Simulation summary

Crystal & Symmetry & System & measured & Functional & Remark & Result \\
\hline
Sr2MgO2I2 & C2/m & under biaxial strain of +2% in the (001) plane & - & DFT-r2SCAN & - & mean atomic volume 25.5 Å3/atom \\
PuAl3 & R-3m & +3.6% axial strain in the [11-20] direction & - & BEEF-vdW & not the ground state & near-Fermi-level density of states (DOS, window half-width ≈ 0.4 eV) 1.507 states/eV per atom; spin polarisation of the electronic states near the Fermi level 70.06 %; highest spin moment of any atom 5.145 μB \\
SeO2 & Pmc21 & -1% biaxial strain in the (010) plane & unstrained SeO2 (P42/mbc): volume 14.58 Å³/atom (139 K, diffraction) & DFT (LDA) & - & mean atomic volume 12.9 Å3/atom \\
Ag8Li & P-3m1 & -2.25% axial strain in the [0001] direction & - & DFT-PBEsol & - & near-Fermi-level density of states (DOS, window half-width ≈ 0.2 eV) 0.271 states/eV per atom; applied uniaxial stress (σ > 0 for tension) -3.019 GPa \\